We ran learned potential, on a structure that it relaxed and DFT didn't on the (01-11) face of Ga3AuRh (#156) and found that its MLIP adsorption energy of CO at the MLIP-relaxed geometry, without DFT relaxation is -1.14 eV. When CoNiSn3 (Pnnm) is calculated with r²SCAN, the net spin moment is 0.00 Bohr magnetons per atom. When Ba5Sb2P (#15) is calculated with r²SCAN+rVV10, the G-modulus is 13 GPa and the Young's modulus E is 33 GPa. When AlVO3 (R-3) (ion: Cu, by: interstitial, directions: 1) is calculated with r²SCAN+U+rVV10 (on a learned potential's structures, which DFT didn't relax again where its forces were small, with any size correction from that potential's own relaxations), the interstitial Cu migration barrier along the lowest-energy path is 1.55 eV. When NbTaC2 (#194) is calculated with the RPA on formation and cohesion (on r²SCAN's orbitals), the energy of formation from the elements within the RPA is -0.72 eV atom⁻¹ and the atomisation energy per atom within the random phase approximation (RPA) is 8.03 eV atom⁻¹. When Sn3O4F4 (P21/c) is calculated with r²SCAN+rVV10, the compression modulus is 71 GPa. When GaPt2GeSe8 (#10) is calculated with r²SCAN+D4, the mean atomic volume is 21.2 Å³/atom. We ran LDA on Re2Nb3TiB4 (#38) and found that its calculated band-gap energy is 0.00 eV. When Zr2MgO5 (#63) is calculated with DD-r²SCANH with spin-orbit coupling, the bandgap difference (lowest direct − fundamental, DD-r2SCANH) is 0.13 eV. When the (110) face of BiCsTe2 (#15) is calculated with r²SCAN+rVV10, the ionization potential is 3.93 eV. When SnLiP (#160) is calculated with r²SCAN+rVV10, the G-modulus is 16 GPa and the Young's modulus E is 41 GPa. We ran LDA on Pd3Te2 (#155) and found that its net spin moment is 0.00 Bohr magnetons per atom. When the (010) face of Y2Ca3Ge5 (#63) is calculated with r²SCAN, the E_vac − E_F is 1.93 eV. When In2TeS (#160) is calculated with r²SCAN, the calculated band-gap energy is 0.81 eV. We ran r²SCAN, with faces that a learned potential relaxed and DFT didn't on delta-V2LiO5 (#63) and found that its E_form of a 5 nm particle from MLFF-relaxed slabs not re-relaxed in DFT is -2.485 eV atom⁻¹. We ran HSE06 on chalcopyrite CuBSe2 and found that its calculated E_g^dir is 2.39 eV and its calculated band-gap energy (incl. SOC) is 2.35 eV. We ran r²SCAN on OsTi2O6 (#136) and found that its mean atomic volume is 10.6 Å³/atom. We ran r²SCAN on Na4MoO5 (P-1) and found that its E_form is -2.06 eV atom⁻¹. We ran r²SCAN on GaFePd2 (#139) and found that its crystal density is 9.94 g/cm^3, its E_compound − E_competing phases is 112 meV atom⁻¹, its cohesive energy E_c is 4.30 eV atom⁻¹ and its electronic density of states at the Fermi level N(E_F) is 0.52 per eV per atom. When KNiIn4 (Cmcm) is calculated with r²SCAN, the compression modulus is 41 GPa. When ScIn5GaAl5O18 (Cm) is calculated with HISS, the HISS-predicted energy gap is 5.53 eV. When SnMgNa2S4 (#10) is calculated with r²SCAN+rVV10, the E_form is -1.21 eV atom⁻¹. We ran r²SCAN+rVV10 on Cu5Be2B5Te12 (I-4) and found that its E_form is 0.02 eV atom⁻¹. When TaZr3N4 (#65) is calculated with r²SCAN, the mean atomic volume is 11.6 Å³/atom. When Cu17Ca7O24 (#25) is calculated with r²SCAN+U, the largest site-resolved magnetic moment is 0.69 μB, the spontaneous magnetization is 0.00 T and the min(E_non-FM) − E_FM is -106 meV per magnetic atom. When Tl2Cu2SnSe4 (Ibam) is calculated with r²SCAN+rVV10, the G-modulus is 12 GPa and the Young's modulus E is 33 GPa. We ran RPBE on Mg16BiSi7O31F (#160) (compare: mixture) and found that its volume calculated with the RPBE functional is 10.43 Å³/atom and its E_form (GGA-RPBE) is -2.484 eV atom⁻¹. We ran r²SCAN on the (110) surface of Cs2TlBiO3 (P213) and found that its ionization potential is 4.01 eV. We ran the study of a defect (r²SCAN+rVV10, against HSE06's band edges) on Ge on As's site in RbCaAs (P4/nmm) and found that its defect formation energy at mid-gap under the most favorable growth conditions is 0.99 eV, its acceptor PL peak energy is 1.03 eV and its defect capture barrier E_b (classical) is 0.91 eV. We ran r²SCAN on the (0001) face of Sn5As6 (#164) and found that its surface formation energy is 0.30 J/m². We ran r²SCAN on the (100) face of Rh4Mg9Ca2 (#139) and found that its surface formation energy is 1.01 J/m². We ran r²SCAN on Ho2Si2O7 (#14) and found that its mean atomic volume is 11.3 Å³/atom. As measured, Ho2Si2O7 (P-1) has a volume of 11.91 Å³/atom (diffraction).